Simulation summary

Zr₂NbZn₆ intermetallic (space group P6/mmm); DFT-r2SCAN; volume 16.4 Å³/atom
Pd₄Ag₃Au₄ intermetallic (space group Immm); DFT-r2SCAN; volume 16.6 Å³/atom
MgPd₄Cu₃ intermetallic (space group P4/mmm); DFT-r2SCAN; volume 13.7 Å³/atom
BaSiF₆ (space group Fm3̄m); DFT-r2SCAN; volume 19.6 Å³/atom; vs lab value: BaSiF6 (R-3m): volume 13.08 Å³/atom (diffraction)
CsCd₂InBr₈ (cesium cadmium indium bromide) (space group P1̄); r2SCAN+rVV10; volume 33.6 Å³/atom
LiAg2SbSe4 (space group I-4); r2SCAN+rVV10; volume 26.2 Å³/atom
Pd₃Ge (palladium germanide) (space group Immm); DFT-r2SCAN; volume 15.0 Å³/atom
La₂PtAl₆Si₄ (lanthanum platinum aluminum silicide) (space group R3̄m); DFT-r2SCAN; volume 20.7 Å³/atom
Nb₄Mo₃Rh intermetallic (space group Pmmm); DFT-r2SCAN; volume 16.5 Å³/atom
Sr₈As₅Te (space group I4̄); r2SCAN+rVV10; volume 30.6 Å³/atom
Li₄CoH₆ (lithium cobalt hydride) (space group P4/mnc); DFT-r2SCAN; volume 8.3 Å³/atom
Ge₂VBr₆ (space group C2/m); r2SCAN+U+rVV10; volume 28.2 Å³/atom
RhSbAs (space group P21/c); DFT-r2SCAN; volume 19.7 Å³/atom
Fr2ThPo3 (space group C2/m); r2SCAN+rVV10; volume 49.2 Å³/atom
Sc₃Fe₂Ge₄ (scandium iron germanide) (space group P1̄); DFT-r2SCAN; volume 17.2 Å³/atom
Li₂PbVCl₆ (lithium lead vanadium chloride) (space group R3); r2SCAN+U; volume 22.7 Å³/atom